DFT results

Calculations on alpha-molybdenum trichloride with HSE06@PBE yield a calculated band gap of 2.72 eV. Calculations on La$_2$NiSiS$_6$ in P4/mmm, No. 123 (at 15 GPa) with r²SCAN yield a calculated band gap of 0.00 eV. With PBE, we obtain for GdInN$_2$ in R$\bar{3}$m, No. 166 (+2% biaxial strain in the (0001) plane) a calculated band gap of 0.66 eV. With r²SCAN+D3(BJ), we obtain for NbMo$_3$Se$_8$ in Pmm2, No. 25 (+3% uniaxial strain along [001], other dimensions held) a calculated band gap of 0.00 eV. With PBE, we obtain for In$_2$AlP$_2$As in Imm2, No. 44 (-3% uniaxial strain along [010]) a calculated band gap of 1.01 eV. With GFN1-xTB (tight binding), we obtain for B$_5$N$_4$P in R3m, No. 160 (-1.5% biaxial strain in the (0001) plane) a calculated band gap of 0.47 eV. Calculations on Sn$_3$SSe$_5$ in R3, No. 146 (+1.5% biaxial strain in the (0001) plane) with HSE06@PBE yield a calculated band gap of 0.93 eV. Experimentally, unstrained Sn3SSe5 (alloy, P-3m1) has an optical gap of 1.41 eV (300 K, piezoreflectance). Calculations on CaIn$_2$Si$_2$ in P4mm, No. 99 (+3% biaxial strain in the (001) plane) with revTPSS yield a calculated band gap of 0.00 eV. With PBEsol, we obtain for WMoO$_6$ in I4/mmm, No. 139 (+0.75% biaxial strain in the (100) plane) a calculated band gap of 0.24 eV. With PBE, we obtain for Sr$_2$Hg$_4$TlIn in R$\bar{3}$m, No. 166 (-3.6% uniaxial strain along [0001]) a calculated band gap of 0.00 eV. Calculations on Ge$_3$Si$_5$C$_4$ in Pm, No. 6 (+1.6% biaxial strain in the (100) plane, other dimensions held) with PBE yield a calculated band gap of 0.00 eV. Calculations on SrMgHfTiO$_6$ in F$\bar{4}$3m, No. 216 (on the lattice of BaMgHfTiO6) with HSE06 yield a calculated band gap of 2.85 eV.